Computed values

LDA predicts that LaSc3Co4Ge2Si2 (space group I4mm) has a calculated Eg of 0.00 eV.
HSE06 gives Ba1 N2 Zr1 (space group I-42d, tetragonal) a calculated Eg of 3.17 eV. Measurements on Ba1 N2 Zr1 (P4/nmm) find a band gap of 1.97 eV (polycrystal, optical absorption edge).
revTPSS predicts that Cu1 Ga2 Sc6 (space group P-62m, hexagonal) has a calculated Eg of 0.00 eV.
rMS-RPBEl predicts that Ir1 Ru3 Zr2 (space group R-3m, rhombohedral) has a calculated Eg of 0.00 eV.